First-principles data

trirutile-type Li2TiF6 (0 0 1) surface, slab thickness = 18.1 Å by r²SCAN+D3(BJ)-ATM -> E_vac − E_VBM 8.79 eV
Ba3AlAs3 [Cmce], point defect v_As[0] (next to 1 Al), 28-atom simulation cell, with respect to the elemental phases by PBE -> defect formation energy 2.97 eV
Ba2SrCaNb4O12 [I4/mmm] by optB86b-vdW (remark: doubtful: it includes the strain energy of another functional's geometry) -> E_form -3.00 eV atom⁻¹
SnPbI4 [P2/m] by PBE+D3(BJ) -> highest phonon frequency at q = 0 for the cell used in the calculation 128.8 1/cm, mixing energy relative to PbI2 and SnI2 in the P-3m1 structure 0.399 meV/atom
RuNiCu2Al4 [Cmmm], Pd substituting for Cu, 12.5% Pd by PBE -> N(E) within ~0.4 eV of E_F 0.379 states/eV per atom
TiGe2O6 [C2] by PBE -> mean atomic volume 16.0 Å³/atom
zinc-blende GaN [F-43m], (110) surface, 11.1 Å film by r²SCAN+SOC (remark: doubtful: it includes the strain energy of another functional's geometry) -> E_surf 2.02 J m-2
Pb3Sn2S2Se3 [R-3m] by HSEsol -> theoretical E_g^dir 0.397 eV
AgCuS [Cmcm] by HSE06 -> theoretical E_gap 1.10 eV; vs measured: AgCuS (room-temperature orthorhombic (beta), Cmc21): band gap 0.9 eV (optical diffuse reflectance)
alpha-NaCoO2 (11-20) surface, slab thickness = 5.8 Å by r2SCAN -> E_vac − E_VBM 3.65 eV
AlBP2 [C2/m] by PBE+D3 -> N(E) within ~0.2 eV of E_F 0.071 states/eV per atom
SnPt2Se6 [C2/m], free-standing 2D crystal, 1L nanosheet by rev-vdW-DF2 -> theoretical E_g^dir 1.345 eV
TiSe [Pnma] by r2SCAN (remark: doubtful: it includes the strain energy of another functional's geometry) -> E_form -1.26 eV atom⁻¹; vs measured: TiSe (phase not stated): formation enthalpy -222 kJ/mol, or -1.15 eV/atom (298.15 K, provisional value, uncertainty 42 kJ/mol, phase homogeneity range uncertain, calorimetry)
orthorhombic MgSiN2 (1 0 0) surface, slab thickness = 10.6 Å by PBEsol -> average nearest-neighbor distance 1.782 Å, slab thickness between the outermost nuclei 9.001 Å, shortest interatomic contact 1.646 Å
SnSi2O6 [C2], point defect N_O (site 2 of 3), 1 out of 24 by PBEsol -> unit-cell edge length a 9.404 Å, b-axis length 4.876 Å, cell parameter along the c axis 5.506 Å, mean dopant–neighbour distance over the 2 closest atoms 1.771 Å, per-atom volume change ΔV/V_0 -2.422 %
In6Al2P6SbAs [Cm] by LAK (remark: doubtful: it includes the strain energy of another functional's geometry) -> mixing energy relative to In3AlP3As and In3AlP3Sb in the Aem2 structure 3.914 meV/atom